First-principles data

DD-RSH-CAM with spin-orbit coupling run on K3Nb2AsSe11 (space group Cc), using the r2SCAN-rVV10 relaxed structure finished: computed band gap E_g = 2.22 eV
HISS run on ThOS (space group P4/nmm), on the r2SCAN structure finished: computed minimum direct energy gap = 2.52 eV; vs experiment: band gap 2.22 eV (single crystal, single-crystal optical absorption)
LDA run on rock-salt BaSe (space group Fm-3m) finished: lattice parameter along the a axis = 6.482 Å; vs experiment: a = 6.6 Å (cubic, 298 K)
r2SCAN run on PbTaSe2 (space group P-6m2) finished: magnetic moment = 0.00 μB per atom
r2SCAN run on rock-salt LiCl (space group Fm-3m) finished: lattice parameter along the a axis = 5.113 Å; vs experiment: a = 5.14 Å (cubic, 298 K, asymmetric X-ray film method)
PBE0 run on orthorhombic bixbyite Mn2O3 finished: lattice parameter along the a axis = 9.408 Å, cell parameter along the b axis = 9.460 Å, length of lattice vector c = 9.364 Å; vs experiment: a = 9.412, b = 9.418, c = 9.423 Å (diffraction, on the paper's own axes)
RPBE run on CaTiSiO5 (space group C2/c) finished: C33 = 225 GPa, C44 = 54.8 GPa, C66 = 69.7 GPa
revPBE+D3 run on full-Heusler Ru2VSi finished: E_f = -0.66 eV atom⁻¹
BLYP run on spinel CdCr2Se4 finished: computed minimum direct energy gap = 0.54 eV; vs experiment: band gap 1.16 eV (20 K)
r2SCAN+rVV10 run on Na3Sn2ClF6 (space group R-3c) finished: E_f = -2.61 eV atom⁻¹
OFR2 run on hexagonal Na3Sb (space group P6_3/mmc) finished: V/N = 28.2 Å3/atom; vs experiment: volume 29.48 Å³/atom (diffraction)
r2SCAN+D4 run on L12 TaRh3 finished: lattice parameter along the a axis = 3.854 Å; vs experiment: a = 3.86 Å